DFT results

Compound; Symmetry; System; Method; Remark; Result; expt.
orthorhombic Ag3CuAl8; C222; -1.6% biaxial strain in the (001) plane; EAM (force field); -; cell volume per atom 17.7 Å³/atom; -
ilmenite-type ZnSnO3; R-3; +1% biaxial strain in the (0001) plane; rigid-ion Morse (force field); without LO-TO splitting; highest optical phonon frequency at Γ 745 cm^-1; -
GdIr2B2; Fddd; -; PBE+U; -; maximum spin magnetic moment on a single atom 6.940 μB; -
MoPt2-type VNi2; -; -; DFT-LDA; -; "near-Fermi-level density of states (DOS, window half-width ≈ 0.2 eV) 0.844 states/eV per atom; avg. Fermi velocity vF 3.533 10⁵ m/s"; -
cubic ordered Si0.125Ge0.875; P-43m; +1.6% biaxial strain in the (111) plane, other dimensions held; Tersoff (force field); -; lowest optical phonon frequency at Γ (imaginary shown as negative) 155.3 cm^-1; -
rock-salt scandium nitride; Fm-3m; -; r2SCAN meta-GGA; -; cell volume per atom 11.5 Å³/atom; volume 11.39 Å³/atom (diffraction)
tetragonal SrLa4HgSe8; I-4; -; DFT (PBE); -; cell volume per atom 27.4 Å³/atom; -
rock-salt titanium nitride; Fm-3m; -2% biaxial strain in the (110) plane; GFN1-xTB (tight binding); -; "strain energy per atom 8.805 meV/atom; average in-plane stress (tensile positive) -8.049 GPa"; -